Within r²SCAN+D3(BJ), Mo2Nb2S5Se3 (P3m1, trigonal) (+2.4% equibiaxial strain in (0001)) is found to have a strain normal to the (0001) plane of -0.782 %.
Within PET-MAD-S 1.6 (machine-learned potential), Ba2PtAuAs2 (P-6m2) (+1.5% biaxial strain in the (11-20) plane) is found to have an energy relative to the unstrained cell of 3.494 meV/atom and a mean in-plane stress, positive in tension of 1.345 GPa.
NbP (F-43m, cubic) was studied in PET-OMAD-S (machine-learned potential), where its volume equals 21.1 Å³/atom.
Within CHGNet 0.3.0 (machine-learned potential), AgAlCu (P3m1, trigonal) ([1-100]–[11-20] shear strain: +6.75%) is found to have an energy relative to the unstrained cell of 5.594 meV/atom and a shear stress of 1.779 GPa.
BaHfO6SrZr (P2/m, monoclinic) was studied in DFT-LDA, where its theoretical smallest direct gap equals 3.456 eV.
Within HSE06 hybrid DFT, SiGe (Imm2) (on the lattice of SiSn) is found to have a theoretical band gap of 0.00 eV. Experiment gives Si0.5Ge0.5 (alloy, amorphous) an optical gap of 1.45 eV (film, hydrogenated a-Si,Ge:H, about 50 at.% Ge, glow discharge, Tauc plot).
MoRu4 (P-6m2, hexagonal) (-2% equibiaxial strain in (0001)) was studied in GGA-PBEsol, where its volume equals 13.3 Å³/atom.
F6HfLi2 (P-31m, trigonal) was studied in GGA-PBE (remark: doubtful), where its hole mass (harmonic mean over directions) equals 2.139 m_e.
Within PET-OMAD-S (machine-learned potential), LiO3Os (R-3c, rhombohedral) (+1.5% equibiaxial strain in (0001)) is found to have an energy relative to the unstrained cell of 3.657 meV/atom and a mean in-plane stress, positive in tension of 3.988 GPa.
Within GGA-PBE, B2CMn2 (Cmcm, orthorhombic) is found to have a lattice constant a of 3.243 Å, a lattice constant b of 17.36 Å and a lattice constant c of 2.844 Å.
Within MACE-MPA-0 (machine-learned potential), AgFe (R-3m, rhombohedral) is found to have a volume of 15.1 Å³/atom.
Within GGA-PBEsol, Ag3Ni3Sn2 (Pm, monoclinic) (+3% equibiaxial strain in (001)) is found to have a density of states within about 0.2 eV of the Fermi level of 0.532 states/eV per atom, an energy relative to the unstrained cell of 16.09 meV/atom and a mean in-plane stress, positive in tension of 5.336 GPa.
Within GGA-PBE, ordered Ga0.5Al0.5N (P3m1, trigonal) (-2% equibiaxial strain in (0001)) is found to have a lowest optical phonon at the zone centre (negative if imaginary) of 113.7 cm⁻¹, a mean electronic relative permittivity of 5.120, a long-wavelength refractive index (mean over directions) of 2.263 and a birefringence (extraordinary less ordinary index) of 0.062. When Ga0.5Al0.5N (alloy, P63mc) is measured, the electronic permittivity is 4.4 (film, in the basal plane, infrared ellipsometry).
YLuSi2O7 (C2) (+0.8% biaxial strain in the (001) plane) was studied in PET-OMAD-S (machine-learned potential), where its energy relative to the unstrained cell equals 0.913 meV/atom and its mean in-plane stress, positive in tension equals 1.431 GPa.
Within MACE-MPA-0 (machine-learned potential), Na3S3SbSe (R3m, rhombohedral) (-1.5% equibiaxial strain in (0001)) is found to have a volume of 24.9 Å³/atom.
Within HSE06@PBE, a 2D sheet of BiBr3 is found to have an ionization potential of 7.70 eV.
MnFe3B4 (Pm) was studied in PW91, where its magnetic moment equals 0.69 μB/atom.
Within r2SCAN meta-GGA, Al3N6NbZr2 (P3m1, trigonal) is found to have a density of states within about 0.4 eV of the Fermi level of 0.180 states/eV per atom.
Within PBE+D3(BJ), B2InSb3 (P-6m2, hexagonal) is found to have a lattice constant a of 3.703 Å, a lattice constant c of 22.68 Å, a density of 6.188 g/cm³ and a mean distance to the nearest neighbour of 2.327 Å.
A 2D sheet of BiGeSbTe4 (under an in-plane biaxial strain of +2%) was studied in GGA-PBEsol, where its energy relative to the unstrained cell equals 5.697 meV/atom and its mean in-plane stress, positive in tension equals 2.052 N/m.
Within GGA-PBEsol, Cu2Na (Fd-3m, cubic) is found to have a density of states within about 0.2 eV of the Fermi level of 0.276 states/eV per atom, a shear modulus (Hill average) of 37.30 GPa, a Young's modulus (Hill average) of 94.92 GPa, an elastic constant C11 of 112.9 GPa, an elastic constant C12 of 47.87 GPa and an elastic constant C44 of 40.88 GPa.
isoferroplatinum (FePt3) was studied in GGA-PBE (remark: not the ground state), where its lowest optical phonon at the zone centre (negative if imaginary) equals 102.3 cm⁻¹.
Within optB88-vdW, ordered NiSi0.25Ge0.75 (Pm, monoclinic) is found to have a density of states within about 0.2 eV of the Fermi level of 0.320 states/eV per atom.
CoReTa (P3m1, trigonal) was studied in MACE-MPA-0 (machine-learned potential), where its volume equals 14.9 Å³/atom.